According to r²SCAN + SOC, RaWO4 in I41/a has a r2SCAN gap with the coupling of 5.29 eV.
At the r²SCAN + SOC level, Cs2ZnOs(CN)6 in Fm-3m shows a r2SCAN gap with the coupling of 4.49 eV.
At the r²SCAN + SOC level, C18H17FO4 in P-1 shows a r2SCAN gap with the coupling of 1.88 eV.
At the r²SCAN + SOC level, La2Si4CN6 in Pnma shows a r2SCAN gap with the coupling of 2.74 eV.
According to r²SCAN + SOC, C12H11ClN2O8 in C2/c has a r2SCAN gap with the coupling of 3.49 eV.
According to r²SCAN + SOC, Sc(SeO3)Br in Pnma has a r2SCAN gap with the coupling of 3.82 eV.
According to r²SCAN + SOC, sodium beta-alumina in R3m has a r2SCAN gap with the coupling of 5.33 eV. Measurements on NaAl11O17 (β-alumina, P63/mmc) find a band gap of 6.0 eV.
According to r²SCAN + SOC, Na7In3Se8 in P-1 has a r2SCAN gap with the coupling of 1.66 eV.
At the r²SCAN + SOC level, Na2PtH8 in C2/m shows a r2SCAN gap with the coupling of 4.66 eV.
According to r²SCAN + SOC, C14H10CdN12S2 in C2/c has a r2SCAN gap with the coupling of 2.82 eV.
At the r²SCAN + SOC level, HgF2 in Fm-3m shows a r2SCAN gap with the coupling of 1.07 eV.
At the r²SCAN + SOC level, TlIBr2 in R-3m shows a r2SCAN gap with the coupling of 1.39 eV.
According to r²SCAN + SOC, LiCaPaF8 in I-4 has a r2SCAN gap with the coupling of 4.43 eV.
At the r²SCAN + SOC level, SrLa5F17 in Cm shows a r2SCAN gap with the coupling of 6.89 eV.
According to r²SCAN + SOC, SbTeAt in C2/m has a r2SCAN gap with the coupling of 0.33 eV.
According to r²SCAN + SOC, Ba(NH3)(BH4)2 in Pnma has a r2SCAN gap with the coupling of 6.34 eV.
At the r²SCAN + SOC level, antimony arsenide in P2_13 shows a r2SCAN gap with the coupling of 0.57 eV. As measured, SbAs (R3m) has a band gap of 0 eV (metallic, no gap).
According to r²SCAN + SOC, TlI3 in Pnma has a r2SCAN gap with the coupling of 1.52 eV.
According to r²SCAN + SOC, InSbS3 in C2/m has a r2SCAN gap with the coupling of 1.31 eV.
According to r²SCAN + SOC, potassium hydroxide in Cmc2_1 has a r2SCAN gap with the coupling of 4.56 eV.
At the r²SCAN + SOC level, InSnF7 in P2_1/c shows a r2SCAN gap with the coupling of 4.29 eV.
According to r²SCAN + SOC, Ba4Zr3TiO12 in I4mm has a r2SCAN gap with the coupling of 3.09 eV.
According to r²SCAN + SOC, Ba2AuP3 in P21/c has a r2SCAN gap with the coupling of 0.54 eV.
At the r²SCAN + SOC level, Rb3NaPb4 in Cmcm shows a r2SCAN gap with the coupling of 0.57 eV.